First-principles data

We ran PBE on Al2BAs3 (P3m1) (on the lattice of Ga2BAs3) and found that its bulk modulus B is 76 GPa.
When CrNbCN (P4/mmm, tetragonal) is calculated with MACE-MPA-0 (machine-learned potential) (remark: not the ground state), the bulk modulus B is 210 GPa.
When HfTaSi2 (Pmmm, orthorhombic) is calculated with MACE-MPA-0 (machine-learned potential), the bulk modulus B is 144 GPa.
When ZrSiTe (P4/nmm) is calculated with PBE (remark: doubtful: it relaxed to a cell whose proportions differ from the given one's by over 8%), the bulk modulus B is 42 GPa. Experimentally, it has a bulk modulus of 40.9 GPa (single crystal, high-pressure single-crystal X-ray diffraction).
When antiperovskite Ca3PbO (Pm-3m, cubic) (under 1 GPa pressure) is calculated with PBEsol, the bulk modulus B is 62 GPa.
We ran MACE-MPA-0 (machine-learned potential) on Hf3Ti3NiAl2 (Amm2, orthorhombic) and found that its bulk modulus B is 124 GPa.
We ran SevenNet-0 (machine-learned potential) on ilmenite-type MgGeO3 (R-3) and found that its bulk modulus B is 169 GPa. In the lab, it shows a bulk modulus of 187 GPa (ilmenite, cubic-anvil XRD).
When TaSi5C3Ge3 (Cm) is calculated with SevenNet-0 (machine-learned potential), the bulk modulus B is 110 GPa.